Q: What does r²SCAN give for KLaZrTiO6 in P2/m (under 6 GPa)?
A: The calculated bandgap is 2.65 eV.

Q: What does PBEsol+D3 give for Lu3CuS3Te2 in P-62m (-3% isotropic strain within the (10-10) plane)?
A: The calculated bandgap is 1.25 eV.

Q: What does PBEsol give for PbSn4S2Te3 in I4mm?
A: The calculated bandgap is 0.00 eV.

Q: What does PBE0@PBE give for a nanosheet of Bi3AsSe6 (uniaxially strained by +2.4% along a shortest lattice vector)?
A: The calculated bandgap is 1.68 eV.

Task: estimate the revPBE result for RuNiPt2 in P4/mmm.
Answer: calculated bandgap 0.00 eV

Q: What does HSE06@PBE give for Ga2PAs in P-4m2 (+1% biaxial strain in the (100) plane)?
A: The calculated bandgap is 1.75 eV.
When unstrained Ga2PAs (alloy, F-43m) is measured, the band gap is 2.0 eV (300 K).

Q: What does AM05 give for GaAlNAs in Pmm2 (fixed GaAlNP cell)?
A: The calculated bandgap is 0.00 eV.

Q: What does HSE06@PBE give for alpha-Zn3P2 in P4_2/nmc?
A: The calculated bandgap is 1.03 eV.
Experimentally, it has a band gap of 1.5 eV (tetragonal, direct).

Q: What does HSE06@PBE give for ZnPbSSe in P3m1 (under 1.5 GPa)?
A: The calculated bandgap is 1.35 eV.

Task: estimate the PBE result for a nanosheet of ordered Ge0.5Sn0.5I2 (in-plane εxx = εyy = -0.75%).
Answer: calculated bandgap 1.89 eV

Q: What does TPSS give for AlB2-type NbB2 in P6/mmm?
A: The calculated bandgap is 0.00 eV.
Measurements on it find a band gap of 0 eV (a metal, no gap).

Q: What does HSE03 give for CsVMo2O8 in P-3m1 (under 8 GPa)?
A: The calculated bandgap is 0.00 eV.

Task: estimate the GW (G0W0@PBE) result for HfGeO4 in P-4m2.
Answer: calculated bandgap 2.07 eV

Q: What does SCAN give for Pb2FeNbO6 in P4/mmm (+0.8% isotropic strain within the (001) plane)?
A: The calculated bandgap is 0.00 eV.
Experimentally, unstrained PbFe0.5Nb0.5O3 (perovskite, Cm) has a band gap of 2.67 eV (ceramic).

Task: estimate the PBEsol result for MgGeTi2O6 in R3 (+1.5% isotropic strain within the (11-20) plane).
Answer: calculated bandgap 1.55 eV

Task: estimate the PBEsol result for MgCl2 in P4_2/mnm (+1% isotropic strain within the (001) plane).
Answer: calculated bandgap 4.33 eV
As measured, unstrained MgCl2 (R-3m) has a band gap of 7.5 eV (estimated from Cl K X-ray emission and absorption spectra).